First-principles data

| compound | symmetry | case | lab value | functional | calculated direct band gap [eV] |
|---|---|---|---|---|---|
| SrSnS2 | P21/m | (010) surface, 8.3 Å film | - | PBEsol | 1.335 |
| ordered PbSe₀.₅Te₀.₅ | I4₁/amd | - | PbSe0.5Te0.5 (alloy, Fm-3m): band gap 0.3 eV (300 K, optical gap) | WC | 0.348 |